Crystal	Symmetry	Case	Method	Remark	Result	expt.
Gd₂PrTa₂C₆	I4/mmm, tetragonal	-	PBE+U	-	cell length a 4.050 angstrom; lattice constant c 21.52 angstrom	-
HfMoTe₄	Pm, monoclinic	on the lattice of TiMoTe4	LDA	-	DOS within ~0.4 eV of EF 0.500 states/eV per atom	-
ordered Sc₀.₅Al₀.₅N	P4/mmm, tetragonal	-	vdW-DF-C09	-	CBM effective mass 0.22 m_e	-
SnGeSi2O8	P3	+1.6% biaxial strain in the (0001) plane	PBE+D3	-	mh* (harmonic average over directions) 2.370 m_e; total energy per atom referenced to zero strain 1.749 meV per atom; average in-plane normal stress (+ tensile, − compressive) 0.959 GPa	-
Ta₆VSiC₄	P6̄m2, hexagonal	-	PBEsol	-	E_form -0.49 eV atom⁻¹	-
L12 Fe₃Pt	Pm3̄m, cubic	+2% biaxial strain in the (001) plane	PBE	-	ρ_calc 11.55 g/cm³; average nearest-neighbor distance 2.619 angstrom; shortest Pt–neighbor distance in the first coordination shell 2.619 angstrom; distance from platinum to the furthest atom in its first coordination sphere 2.692 angstrom; εzz (z normal to the (001) plane) -3.633 %	-
Ag₃Cu₃In₂	Pmm2, orthorhombic	-1% uniaxial strain along [100]	PET-OMat-S (machine-learned potential)	doubtful: it relaxed to a cell whose proportions differ from the given one's by over 8%	total energy per atom referenced to zero strain 0.427 meV per atom; axial stress under uniaxial loading (tensile positive) -0.802 GPa	-
rhombohedral BaTiO₃	R3m, rhombohedral	+1% biaxial strain in the (0001) plane	PBE	-	cell length a 5.806 angstrom; lattice constant c 7.081 angstrom; ρ_calc 5.620 g/cm³; average nearest-neighbor distance 2.056 angstrom; shortest Ti–neighbor distance in the first coordination shell 1.870 angstrom; distance from titanium to the furthest atom in its first coordination sphere 1.870 angstrom	unstrained BaTiO3 (R3m): a = 5.655, c = 6.953 Å (diffraction); unstrained BaTiO3 (perovskite, P4mm): density 6 g/cm³ (approximate)
Ta₃Se₈	R3̄, rhombohedral	on the lattice of Ir3Se8	PBE	-	DOS within ~0.4 eV of EF 0.543 states/eV per atom	-
Cs₂SnI₆	Fm3̄m, cubic	+2% uniaxial strain along [001], other dimensions held	PET-OMAD-S+D3(BJ) (machine-learned potential)	without LO-TO splitting	maximum zone-center phonon frequency (no LO-TO splitting) 165 cm⁻¹	-
Ho₂Fe₄Co₁₃	R3m, rhombohedral	-	PBE	-	E_form -0.11 eV atom⁻¹	-
O3-NaCoO2	R-3m	-3% uniaxial strain along [0001]	LDA	-	total energy per atom referenced to zero strain 5.443 meV per atom; axial stress under uniaxial loading (tensile positive) -6.489 GPa	-
hcp Pt	P6₃/mmc, hexagonal	-	PBEsol	-	mean Fermi speed 3.653 10⁵ m/s	-
chalcopyrite CuGaSe2	I-42d	at 4 GPa	PBE	-	softest optical mode frequency at q = 0 (negative if unstable) 44.96 cm⁻¹	-
SnGe₂C	R3m, rhombohedral	-	MACE-MPA-0 (machine-learned potential)	-	GH 33.13 GPa; VRH Young's modulus 88.73 GPa; elastic stiffness coefficient c11 141.4 GPa; elastic stiffness coefficient c12 79.55 GPa; elastic stiffness coefficient c13 56.52 GPa; elastic stiffness coefficient c33 158.8 GPa	-
PbCd4S4Se	I-4m2	-1.5% biaxial strain in the (100) plane	LDA	-	total energy per atom referenced to zero strain 3.133 meV per atom; average in-plane normal stress (+ tensile, − compressive) -1.155 GPa	-
NaAgSe	P4/nmm, tetragonal	-1.5% biaxial strain in the (001) plane	PBE	-	theoretical direct band gap 0.153 eV	-
GePbC₂	P6̄m2, hexagonal	-	LDA	without LO-TO splitting	maximum zone-center phonon frequency (no LO-TO splitting) 792 cm⁻¹	-
CoCu	P-6m2	-	PBEsol	-	V/N 11.0 Å³/atom	-
Pb₂ZrSnO₆	P4mm, tetragonal	on the lattice of Pb2ZrTiO6	PBE	-	theoretical bandgap 2.36 eV	-
NiHg₄	Im3̄m, cubic	at 4.5 GPa	PET-OMat-S (machine-learned potential)	-	softest optical mode frequency at q = 0 (negative if unstable) 11.81 cm⁻¹	-
diopside (CaMgSi2O6)	C2/c	+0.75% uniaxial strain along [010]	PBE	-	theoretical bandgap 4.97 eV	-
ordered MgS₀.₂₅Se₀.₂₅Te₀.₅	Aem2, orthorhombic	-	PET-OMAD-S (machine-learned potential)	-	GH 13.44 GPa; VRH Young's modulus 36.40 GPa; ω_max(Γ) of the simulation cell 320.9 cm⁻¹; ΔE relative to the Pmm2 configuration -13.41 meV per atom	-
ordered Sn₀.₂₅Ge₀.₁₂₅Si₀.₆₂₅	Cm, monoclinic	-	MACE-MPA-0 (machine-learned potential)	-	GH 29.07 GPa; VRH Young's modulus 76.31 GPa	-